At the HSE06@PBE level, cubic perovskite BaZrO₃ shows a calculated band gap of 5.02 eV. As measured, it has a band gap of 4.8 eV (cubic perovskite, powder, UV-visible spectroscopy). At the GFN1-xTB (tight binding) level, a free-standing 2D crystal of WSSe (-1.6% in-plane biaxial strain) shows a calculated band gap of 2.20 eV.